Calculated properties

[r²SCAN] Mg2CrVN4 (P2/m): E_f = -1.1 eV per atom
[r2SCAN+U] Sr7Cu24PtO32 (Cmm2): E_f = -1.3 eV per atom
[r2SCAN+rVV10] CsSc17Hf5Se24S12 (P2/m): E_f = -1.9 eV per atom
[r²SCAN] TiPt5Hg2 (I4/mmm): E_f = -0.5 eV per atom
[r2SCAN+rVV10] ZrS3 (P2_1/m): E_f = -1.4 eV per atom [experimental value: formation enthalpy -619.8 kJ/mol (powder, assessed value from Chemical Thermodynamics of Zirconium)]
[r2SCAN+U+rVV10] TiVO4(OH) (P2_1/c): E_f = -2.4 eV per atom
[r²SCAN] Tm2Ru2Sn (Fdd2): E_f = -0.4 eV per atom
[r2SCAN+U+rVV10] KGdCu2O4 (P4/mmm): E_f = -1.9 eV per atom
[r²SCAN] CuMgBeAlS4 (Pc): E_f = -1.2 eV per atom
[r2SCAN+U] Ni9O14 (C2): E_f = -0.9 eV per atom
[r2SCAN+rVV10] AgRh2Te4 (C2/m): E_f = -0.3 eV per atom
[PBEsol] Zn13CrO14 (P1): E_f = -1.4 eV per atom
[r2SCAN+U] NaNi2O4 (P2_1/m): E_f = -1.1 eV per atom
[r²SCAN] Lu2Mg2O5 (Cmcm): E_f = -3.3 eV per atom
[r2SCAN+rVV10] LuSbBr3 (P-3): E_f = -1.6 eV per atom
[r²SCAN] MgGa2GeP4 (I-4): E_f = -0.4 eV per atom